Simulation summary

We ran PET-MAD-S 1.6 (machine-learned potential) on calcite-type indium(III) borate [R-3c] (-1% biaxial strain in the (0001) plane) and found that its V/N is 10.4 Å3/atom. When unstrained InBO3 (R-3c) is measured, the volume is 10.36 Å³/atom (296 K, diffraction).
When K2NaCl3 [P-3m1] (+1.2% biaxial strain in the (0001) plane) is calculated with SevenNet-l3i5 (machine-learned potential), the V/N is 29.5 Å3/atom.